Computed values

Q: What does r2SCAN give for TaCr2 (Fd-3m) (uniaxially strained by +1% along [111])?
A: The atomic volume is 13.7 Å3/atom.
When unstrained TaCr2 (P63/mmc) is measured, the volume is 14.11 Å³/atom (diffraction).

Q: What does r2SCAN give for InGa2P3 (I-4m2) (-3% biaxial strain in the (001) plane)?
A: The atomic volume is 21.2 Å3/atom.

Q: What does HSE06 give for Ca2NiRh (Immm)?
A: The atomic volume is 19.8 Å3/atom.

Task: estimate the LDA result for InGa2TeSSe (Cm) (remark: doubtful: it includes the strain energy of another functional's geometry).
Answer: E_f -0.45 eV per atom

Task: estimate the r²SCAN-L result for Mn3Ga (Fm-3m).
Answer: atomic volume 12.3 Å3/atom

Task: estimate the MACE-MPA-0 (machine-learned potential) result for In5AlAs2Sb4 (P3m1) ((0001) biaxial strain, ε_∥ = +2%, ε_⊥ = 0) (remark: without LO-TO splitting).
Answer: highest phonon wavenumber at q = 0 (without LO–TO splitting) 291 cm⁻¹

Task: estimate the PBEsol result for TaWMo2As4 (Amm2).
Answer: Θ_D (elastic) 427.1 K

Q: What does PBEsol+D3 give for Rb2KTeH (P4/mmm) (+3% strain along [100], no Poisson relaxation)?
A: The theoretical bandgap is 2.18 eV.

Q: What does r2SCAN give for Sr2Cd2SiGe (P4mm) (with the lattice vectors of Sr2Mg2SiGe) (remark: without LO-TO splitting)?
A: The highest phonon wavenumber at q = 0 (without LO–TO splitting) is 224 cm⁻¹.

Q: What does r2SCAN give for CuHg2GaTe3S (P1)?
A: The average bond length from S to its 4 closest atoms is 2.474 Å.

Q: What does PBEsol give for BaSrZnGe (R3m) (remark: doubtful)?
A: The phonon resistivity ρ_ph perpendicular to c at T = 300 K is 89.43 μΩ·cm, the e-ph resistivity at 300 K (I ∥ c) is 88.96 μΩ·cm, the electron-phonon coupling constant λ is 0.179 and the electron mean free path λ (300 K) is 7.572 nm.

Q: What does optB88-vdW give for ZrSiC2 (Pmn21)?
A: The N(E) within ~0.2 eV of E_F is 0.190 states/eV per atom.